DFT results

[HSE06@PBE] rhombohedral Ca₂Ga₂HgO₆ (R3̄m): calculated energy band gap = 2.13 eV
[GGA-PBEsol] K3As (Fm-3m), +1% biaxial strain in the (110) plane: volume = 32.9 Å³/atom [experiment: unstrained K3As (P63/mmc): volume = 36.99 Å³/atom (diffraction)]